| crystal | symmetry | system | method | remark | result | experiment |
|---|---|---|---|---|---|---|
| Mo3VS7Se | P3m1 | (0001) biaxial strain, ε = -1% | rev-vdW-DF2 | - | net magnetic moment μ 0.06 Bohr magnetons per atom | - |
| BaSrZr2O6 | Fm-3m | - | LDA | doubtful: it includes the strain energy of another functional's geometry | ΔH_f -3.65 eV atom⁻¹ | - |
| L12 ScAl3 | Pm-3m | - | r²SCAN+SOC | - | compression modulus 94 GPa | bulk modulus 91.5 GPa (L12 ordered cubic, 298 K) |
| Ca2Pb3Sn3 | P-4m2 | - | GGA-PBEsol | - | length of lattice vector a 4.793 angstrom; c-axis lattice parameter 9.524 angstrom; density 8.029 g/cm³; average distance from each atom to its closest neighbor 3.365 angstrom; shortest bond length from Sn to its first coordination sphere 3.355 angstrom; distance from Sn to its farthest first-shell neighbor 3.401 angstrom | - |
| AlPO4 | I-4 | (001) biaxial strain, ε = -1% | GW (G0W0 from PBE) | - | calculated minimum direct energy gap 9.108 eV | - |
| Pb3VN3 | Cmcm | fixed Ca3VN3 cell | WC | - | electronic DOS in a window of about ±0.4 eV centered on the Fermi energy 0.346 states/eV per atom | - |
| Mo4AlSe8 | F-43m | initial space group F-43m | GGA-PBE | - | length of lattice vector a 10.28 angstrom; density 6.376 g/cm³; average distance from each atom to its closest neighbor 2.455 angstrom; shortest Mo nearest-neighbor distance 2.475 angstrom | - |
| BaFeO3 | P63/mmc | +6.75% shear strain between [1-100] and [11-20] | r²SCAN | - | electronic DOS in a window of about ±0.2 eV centered on the Fermi energy 0.298 states/eV per atom; electron spin polarization in an energy window around E_F -100 %; highest spin magnetic moment among all atomic sites 1.729 Bohr magnetons | - |
| Y7AlN8 | Cm | - | MACE-MPA-0+D3(BJ) (machine-learned potential) | without LO-TO splitting | maximum zone-center phonon frequency (no LO-TO splitting) 558 cm⁻¹ | - |
| hcp Ni | - | (0001) biaxial strain, ε = -1.5% | revPBE | - | V/N 10.8 Å^3/atom | unstrained Ni (Fm-3m): volume 10.94 Å³/atom (293 K, diffraction) |
| Pt3Zn3Sn2 | Pmm2 | - | GGA-PBEsol | - | distance from Sn to its farthest first-shell neighbor 3.274 angstrom | - |
| SnO2 | P6222 | - | HSE06@PBE | - | calculated band gap 3.46 eV | SnO2 (phase not stated): band gap 3.6 eV (macroscopic bulk) |
| AlVC2 | P63mc | - | r²SCAN | - | calculated band gap 0.71 eV | - |
| Ag2ZnSnS4 | I-4 | - | HSE06@PBE | - | calculated minimum direct energy gap 1.512 eV | - |
| Sr2Zr2P3Cl3 | Amm2 | - | PET-OMat-S (machine-learned potential) | - | ΔH_f -1.42 eV atom⁻¹ | - |
| 2H-WSe2 | P63/mmc | - | LDA | without LO-TO splitting | maximum zone-center phonon frequency (no LO-TO splitting) 306 cm⁻¹ | highest zone-centre phonon 310 cm⁻¹ (resonant Raman scattering) |